First-principles data

We ran MACE-MPA-0 (machine-learned potential) on trigonal Hg3Zn3SSe5 (P3m1) ((0001) plane strained biaxially by +3.6%) and found that its atomic volume is 28 Å³/atom.
When C40 chromium disilicide (P6222) ((0001) plane strained biaxially by +0.75%) is calculated with WC, the atomic volume is 12 Å³/atom. As measured, unstrained CrSi2 (P6422) has a volume of 12.02 Å³/atom (diffraction).